osmium iron silicide (Os2FeSi) (Fm-3m) was studied in r2SCAN, where its V/N equals 13 Å³/atom.
Within r2SCAN, titanium ruthenium osmium germanide (Ti2RuOs4Ge3) (R-3m) is found to have a calculated band gap of 0.0 eV.
CuHgSBr (Pmma) was studied in HSE06+D3, where its E_f equals -0.4 eV atom⁻¹.
sodium lithium oxide (Na7Li5O6) (C2) was studied in r2SCAN, where its E_f equals -1.5 eV atom⁻¹.
Within r2SCAN+rVV10, manganese fluoride (Mn2F7) (P-1) is found to have a highest magnetic moment on any atom of 2.99 μB, a saturation magnetisation μ_0M_s of 0.00 T and an energy by which FM order is favored over the best competing order of -2 meV per magnetic atom.
Within G0W0 from r2SCAN (with r2SCAN's spin-orbit coupling added), Fr2NaLuCl6 (Fm-3m) is found to have a calculated G0W0+SOC direct band gap of 8.20 eV and a calculated direct QP gap minus fundamental QP gap (G_0W_0, SOC included) of 0.00 eV.
Within HSE06, K5AuP2 (P63/mmc) is found to have a calculated Eg (direct) of 1.29 eV.
β-silver telluride (P21/c) (spin polarization neglected) was studied in r2SCAN+rVV10, where its density ρ equals 8.22 g/cm3, its atomisation energy per atom equals 2.99 eV atom⁻¹ and its density of states at the Fermi level equals 0.005 per eV per atom. In experiments on Ag2Te (P21/c), the cohesive energy is 2.82 eV per atom (heats of formation). In experiments on Ag2Te (hessite, P21/c), the density is 8.4 g/cm³ (calculated from X-ray cell).
Within r2SCAN+U, NiFeO(AsO4) (C2/c) is found to have a calculated Eg (direct) of 2.12 eV.
Within r2SCAN, barium cobalt oxide (Ba4CoO5) (Immm) (remark: the magnetic order is undecided) is found to have a highest magnetic moment on any atom of 1.42 μB, a saturation magnetisation μ_0M_s of 0.10 T, a Fermi-level spin polarization magnitude of 65 % and an energy by which FM order is favored over the best competing order of 0.0 meV per magnetic atom.
Within r2SCAN+U, manganese iron molybdenum oxide (Mn2FeMoO6) (P1) is found to have a calculated band gap of 0.9 eV.
thallium aluminum fluoride (TlAl2F7) (Pmma) was studied in r2SCAN+rVV10, where its magnetic moment per atom equals 0.0 μ_B/atom.
Within r2SCAN+rVV10, CsCrICl2 (Pnma) is found to have a V/N of 33 Å³/atom.
Bi2Ge7Te10 (Cm) was studied in HSE06, where its calculated Eg (direct) equals 0.95 eV.
cerium rhodium silicide (CeRh2Si) (Cmcm) was studied in r2SCAN, where its V/N equals 18 Å³/atom. As measured, it has a volume of 18.22 Å³/atom (diffraction).
NaPbNbTcO6 (Cm) was studied in r2SCAN, where its E_f equals -2.1 eV atom⁻¹.
cesium rubidium indium oxide (Cs2RbInO3) (C2/m) was studied in r2SCAN+rVV10, where its bulk modulus K equals 37 GPa.
Within RPBE, zirconium copper silicide (ZrCuSi2) (P4/nmm) (compare: mixture) is found to have a V0 (RPBE) of 15.93 Å³/atom and a RPBE formation energy of -0.507 eV atom⁻¹.
bismuth cobalt hafnium oxide (Bi2CoHfO6) (P21/c) was studied in r2SCAN, where its V/N equals 13 Å³/atom.
molybdenum manganese iron arsenide (MoMn2FeAs2) (P-4m2) was studied in r2SCAN, where its E_f equals -0.2 eV atom⁻¹.
EuAsO4 (I41/a) was studied in the free ion's multiplets, where its μ_eff (free f ion, 300 K) equals 3.1 μB.
AcMoBO6 (P21) was studied in r2SCAN+rVV10, where its E_f equals -2.9 eV atom⁻¹.
Sr2HoWO6 (C2/m) was studied in r2SCAN+U (remark: 4f levels left out), where its calculated Eg (direct) equals 1.38 eV.
LiAl2SbO6 (R-3) was studied in r2SCAN, where its G equals 122 GPa and its E-modulus equals 304 GPa.